| Formula | Space group | System | Functional | Remark | Result | experiment |
|---|---|---|---|---|---|---|
| MnCoAs3 | Cmmm | - | rev-vdW-DF2 | - | net magnetic moment μ 0.6 μB per atom | - |
| C2F3N | P2_1/c | under an applied pressure of 1.5 GPa | HSE06+D3(BJ) | doubtful | hole eff. mass (directional harmonic avg.) 5.761 m₀ | - |
| FeRb2O4 | Cmcm | - | DFT-PBEsol | - | cell volume per atom 20 Å³/atom | - |
| Ni2PtIr3 | P3m1 | - | MS-PBEl | - | net magnetic moment μ 0.4 μB per atom | - |
| SiGe4C3 | I-42m | biaxial ε∥ = +4.5%, (100) plane | GFN1-xTB (tight binding) | - | ΔE vs. the undeformed cell 35.23 meV per atom; average in-plane stress (σxx + σyy)/2 (tensile > 0) 7.890 GPa | - |
| PbSnBeMgP4 | Aem2 | - | PET-OMAD-S+D3(BJ) (machine-learned potential) | - | ΔEf -0.1 eV per atom | - |
| Hg6S2SeTe3 | Pmmm | - | r²SCAN+rVV10 | - | ΔEf -0.1 eV per atom | - |
| CuCsBr3 | I4/mmm | - | DFT-PBEsol | - | bulk modulus B 17 GPa | - |
| Sc3As2Se | C2/c | - | DFT (LDA) | - | density of states within about 0.4 eV of the Fermi energy 0.357 states/eV per atom | - |
| Na2H4InO4Br | P4/nmm | - | G0W0+BSE | - | Eb^exc of the direct-exciton ground state 1.196 eV; excitation energy of the lowest-lying bright excitonic state 5.119 eV; 589 nm refractive index with excitonic contributions included 1.671 | - |
| Cu3AsS2Se2 | Fmm2 | +2.4% biaxial strain in (100), no Poisson relaxation | DFT (LDA) | - | density of states within about 0.2 eV of the Fermi energy 0.349 states/eV per atom | - |
| Zr2TiBi | Cmcm | -2.25% uniaxial strain along [001] | PET-OMat-S (machine-learned potential) | doubtful: it relaxed to a cell whose proportions differ from the given one's by over 8% | cell volume per atom 23 Å³/atom | - |
| β-O | - | biaxial ε∥ = +2%, (0001) plane | rVV10 | - | net magnetic moment μ 1.0 μB per atom | - |
| ZrSn2S4Se2 | Cm | +0.8% uniaxial strain along [010] | HSE06+D3 | - | calculated smallest direct gap 1.885 eV; hole eff. mass (directional harmonic avg.) 0.447 m₀; ΔE vs. the undeformed cell 0.546 meV per atom; σ (uniaxial, tension positive) 0.919 GPa | - |
| PtEu | P6_3/mmc | - | DFT-PBEsol | - | density 11.72 g/cm3; average distance from each atom to its closest neighbor 2.844 Å; unit-cell edge length a 4.568 Å; unit-cell edge length c 5.441 Å; average of the 6 shortest interatomic distances from the Eu site 2.967 Å | - |
| HfSn3S6Se2 | P3m1 | - | HSE06+D3 | - | calculated smallest direct gap 1.720 eV | - |
| NiSr2O3F | P4/nmm | - | DFT-HSE06 | - | net magnetic moment μ 0.1 μB per atom | - |
| CoTi6S2 | P-62m | - | SevenNet-l3i5 (machine-learned potential) | - | bulk modulus B 140 GPa | - |
| Pt2Co9Fe | P3m1 | - | EAM (force field) | - | GH 55.52 GPa; Hill-averaged Young's modulus 151.7 GPa; elastic modulus C11 248.3 GPa; elastic modulus C12 169.6 GPa; elastic modulus C13 135.7 GPa; elastic modulus C33 331.3 GPa | - |
| Ti6TaAl5 | P2/m | - | MACE-MPA-0 (machine-learned potential) | - | bulk modulus B 127 GPa | - |
| WRuIr2O8 | Cmm2 | +1% uniaxial strain along [100] | DFT-PBEsol | - | cell volume per atom 11 Å³/atom | - |
| TaLi3O4 | I-43m | - | DFT-PBEsol | - | cell volume per atom 9 Å³/atom | TaLi3O4 (C2/c): volume 9.43 Å³/atom (293 K, diffraction) |
| CdZnMg2O4 | P1 | ordered variant in P1 | LDA (VWN) | doubtful: it includes the strain energy of another functional's geometry | ΔE relative to the C2/m configuration -0.086 meV per atom | - |
| Ni2Mo2W | I4mm | -2.4% [001] uniaxial strain, lateral dimensions fixed | DFT-r2SCAN | - | average distance from each atom to its closest neighbor 2.509 Å; shortest bond length from Ni to its first coordination sphere 2.463 Å; maximum distance from Ni to its first-shell neighbors 3.128 Å | - |